## Ga3PAs2 (Imm2)
PBEsol results
average volume per atom: 21.8 Å^3/atom

## TaVN2 (P-6m2)
PET-OMAD-S (machine-learned potential) results
average volume per atom: 9.6 Å^3/atom

## YNbAs2Cl2 (P-6m2)
optB88-vdW results
average volume per atom: 22.6 Å^3/atom

## orthorhombic P (Cmce, orthorhombic)
r2SCAN+D3(BJ) results
average volume per atom: 19.4 Å^3/atom
observed: volume 19.03 Å³/atom (293 K, diffraction)